Computed values

We ran SCAN0 on AlBiO4 in Cmcm and found that its calculated VBM–CBM gap is 2.9 eV.

When NdLaBa2N2 in No. 99 is calculated with HSE12, the calculated VBM–CBM gap is 0.0 eV.

When Bi2N in I41/amd is calculated with r2SCAN+rVV10, the calculated VBM–CBM gap is 0.0 eV.

When Nb2B in No. 160 (on the lattice of Zr2B) is calculated with HISS, the calculated VBM–CBM gap is 0.0 eV.

We ran DD-RSH-CAM on wolframite NbInO4 and found that its calculated VBM–CBM gap is 6.0 eV.

We ran PBEsol+DMFT on AgCo2Ru in No. 156 (at 3 GPa) and found that its calculated VBM–CBM gap is 0.0 eV.

When NiPSe in No. 31 is calculated with DFT-HSE06, the calculated VBM–CBM gap is 0.0 eV.

Experimentally, BaAl2O4 (P63) has an optical gap of 6.5 eV (roughly, at 10 K, by ultraviolet excitation spectroscopy, on a powder). When BaAl2O4 in P6322 (+5.4% shear strain between [1-100] and [0001]) is calculated with DFT-r2SCAN, the calculated VBM–CBM gap is 4.7 eV.